C5H5O3N (P-1): calculated and measured properties

### Volume
| source | value | notes |
|---|---|---|
| experiment | 10.03 Å³/atom | 293 K, diffraction |
| r2SCAN+rVV10 | 9.03 Å³/atom | calculated |
| r2SCAN+D3(BJ) | 9.205 Å³/atom | calculated |
| rVV10 | 9.254 Å³/atom | calculated |